Compound, Symmetry, System, Method, Remark, Result, experimental value
Nb5C6, P63/mcm, -, PET-OMat-S (machine-learned potential), -, atomic volume 12.2 Å³ per atom, -
monoclinic Ta6WB7, "C2/m, No. 12", -, DFT (LDA), -, DOS near E_F (about ±0.4 eV) 0.219 states/eV per atom, -
rhombohedral Al2CO, "R3m, No. 160", -, SevenNet-l3i5 (machine-learned potential), -, c44 60.55 GPa, -
hcp Ti, -, (0001)-plane biaxial strain: -0.8%, DFT-r2SCAN, -, calculated band gap E_g 0.00 eV, "unstrained Ti (P63/mmc): band gap = 0 eV (a metal, no gap)"
trigonal CdZnS2, "P3m1, No. 156", -, DFT (LDA), -, directional harmonic mean hole mass ⟨1/m_h*⟩⁻¹ 0.358 mₑ, -
Au3PS3, R3c, on the lattice of Ag3PS3, DFT-PBEsol, -, calculated minimum direct band gap 1.518 eV, -
trigonal Al2PAs, "P3m1, No. 156", -, MACE-MPA-0 (machine-learned potential), -, atomic volume 22.1 Å³ per atom, -
trigonal GeHg2SnO5, "P3m1, No. 156", pressurized to 3 GPa, r²SCAN+D3(BJ), -, lattice parameter along the a axis 3.039 Å; c lattice constant 15.40 Å; theoretical density 9.067 g/cm3; average nearest-neighbor distance ⟨d_NN⟩ 2.140 Å; distance from oxygen to the closest atom in its first coordination shell 1.967 Å; longest O–neighbour distance in the first coordination sphere 2.403 Å, -
GeO, -, nanosheet, DFT (LDA), -, CBM effective mass 0.56 mₑ, -
orthorhombic Ba3ZrTi2O9, "Cmm2, No. 35", (100)-plane biaxial strain: +1.6%, rigid-ion Morse (force field), doubtful, strain energy 7.147 meV per atom; mean in-plane normal stress in the tension-positive convention 5.191 GPa, -
SnCdTe2, -, nanosheet, vdW-DF-cx, -, directional harmonic mean hole mass ⟨1/m_h*⟩⁻¹ 0.909 mₑ, -
CsVI3, P63/mmc, spins alternating (10-10) planes, DFT-r2SCAN, -, highest spin moment of any atom 2.680 μB; ΔE with respect to the FM-initialized state -0.07 meV per V atom, "CsVI3 (P63/mmc): ordered moment = 1.64 μB (for V, neutron diffraction)"
Pt2CuAl6, P-3m1, at 4 GPa, DFT-r2SCAN, -, lattice parameter along the a axis 4.068 Å; c lattice constant 10.17 Å; theoretical density 7.012 g/cm3; average nearest-neighbor distance ⟨d_NN⟩ 2.492 Å; distance from aluminum to the closest atom in its first coordination shell 2.463 Å; longest Al–neighbour distance in the first coordination sphere 2.973 Å, -
Al2NP, R3m, Pm order with 50% unlike pairs, DFT-PBE, -, DOS near E_F (about ±0.4 eV) 0.086 states/eV per atom, -
TiBr2, -, "nanosheet, constrained to the ZrBr2 lattice", WC, doubtful: the gap is so narrow that the bands may be inverted, directional harmonic mean hole mass ⟨1/m_h*⟩⁻¹ 2.712 mₑ, -
SrCaHf2O6, P4/mmm, on the lattice of SrCaPb2O6, revTPSS, -, calculated minimum direct band gap 4.066 eV, -
tetragonal ZrWO5, "I4mm, No. 107", pressurized to 3 GPa, DFT-PBE, -, calculated minimum direct band gap 1.478 eV, -
zinc-blende CdTe, -, +3.6% axial strain along [001] at fixed cross-section, Stillinger-Weber (force field), -, strain energy 6.006 meV per atom; axial stress under uniaxial loading (tensile positive) 1.529 GPa, -
Hg2SSe, Pmc21, -, LAK, -, calculated band gap E_g 0.00 eV, -
face-centered cubic Pt, -, -, TPSS, -, atomic volume 15.3 Å³ per atom, volume = 15.09 Å³/atom (diffraction)
rhombohedral Zn2HfSnO6, "R3, No. 146", -, SevenNet-0 (machine-learned potential), without LO-TO splitting, top zone-centre optical mode 686 cm-1, -
YScAl2O6, P21/c, at 5 GPa, PET-OMAD-S+D3(BJ) (machine-learned potential), -, atomic volume 10.7 Å³ per atom, -
hexagonal MoReS4, "P-6m2, No. 187", -, rev-vdW-DF2, -, lattice parameter along the a axis 3.164 Å; c lattice constant 12.18 Å; theoretical density 6.455 g/cm3; average nearest-neighbor distance ⟨d_NN⟩ 2.409 Å, -
NiMn, P4/mmm, +0.75% uniaxial strain along [001], MEAM (force field), -, strain energy 0.230 meV per atom; axial stress under uniaxial loading (tensile positive) 0.848 GPa, -